Crystal, Space group, System, Functional, Remark, Volume [Å³/atom], observed
ordered Ge0.25Si0.75, P2/m, -, r2SCAN+rVV10, -, 20.6, -
cubic AlN, F-43m, -1% biaxial strain in the (001) plane, MEAM (force field), -, 10.3, unstrained AlN (P63mc): volume 10.43 Å³/atom (diffraction)
Si2CGe, P63mc, -, DFT-PBEsol, -, 15.0, -
Nb7Au, P4/mmm, -, optB88-vdW, -, 18.2, -
AlScIn2N4, Cm, -, PET-OMAD-S (machine-learned potential), -, 11.2, -
InGa2P2As, I-4m2, -, DFT-PBEsol, -, 22.6, -
ordered Ge0.1Si0.9, R3m, -, HSEsol, -, 20.1, -
CsRbZn2I6, Cm, -, DFT-PBEsol, doubtful: it relaxed to a cell whose proportions differ from the given one's by over 8%, 42.1, -
HgHBr, P1, -, PET-OMAD-S+D3(BJ) (machine-learned potential), -, 22.9, -
Ta2W2Nb, I4mm, -, HISS+SOC, -, 17.0, -
Cs3NaSe, Pm-3m, -, DFT-PBEsol, -, 67.1, -
MgRuIrSn, Imm2, -, DFT-PBEsol, -, 15.4, -
TiNbRu2, Cmcm, -, DFT-PBEsol, -, 14.8, -
Rb2CaCl2I2, I4/mmm, at 6 GPa, DFT (LDA), -, 29.2, -
L12 Cu3Al, Pm-3m, -, MS2, -, 12.0, -
InAlPAs, P3m1, -3% uniaxial strain along [1-100], N12, -, 23.2, -
Zn3PCl3, Pm, -, hybrid DFT (HSE06), -, 25.0, -
Ca4Cl3FAt4, I-42m, -, r2SCAN+D3(BJ), -, 30.0, -
BaAu2AlGe, F222, -, PET-OMat-S (machine-learned potential), -, 23.7, -
HgGa2Se4, P-42m, -, DFT (r2SCAN), -, 26.2, -
TiSi2O6, P-31m, -, DFT-PBEsol, -, 8.6, -
Nb10CoRh, C2/m, -1.5% biaxial strain in the (100) plane, DFT (r2SCAN), -, 16.7, -
Fe3PdB2, Fmm2, -, DFT (r2SCAN), -, 9.9, -
Ca2SiSe5, Cm, -, MS-B86bl, -, 27.8, -